Calculated properties

Compound; Symmetry; System; lab value; Method; Result
CoAl2; Cmcm; on the lattice of TiAl2; -; DFT (PBE); electronic DOS in a window of about ±0.2 eV centered on the Fermi energy 0.574 states/eV per atom
Ta2Mo2Ge3Si5; Amm2; -; -; RPBE; electronic DOS in a window of about ±0.4 eV centered on the Fermi energy 0.288 states/eV per atom
NbSn₂; Fddd; uniaxial strain ε = -1.2% along [001]; unstrained NbSn2 (Fddd): volume 22.12 Å³/atom (diffraction); DFT (PBEsol); volume per atom 21.8 Å^3/atom
ScInN₂; Imma; -; -; SevenNet-l3i5+D3(BJ) (machine-learned potential); ΔH_f -0.96 eV per atom
VWCN; R3m; uniaxial strain ε = -2% along [0001]; -; DFT (PBEsol); volume per atom 9.5 Å^3/atom
GaAl₂Sb₃; Imm2; -; -; DFT (PBE); effective mass of electrons 0.15 m0
Ag₂Cu₂PF; P4mm; P = 15 GPa; -; DFT (r2SCAN); electronic DOS in a window of about ±0.2 eV centered on the Fermi energy 0.196 states/eV per atom
PbTaO3; Pm-3m; at 20 GPa; -; SCAN; volume per atom 12.2 Å^3/atom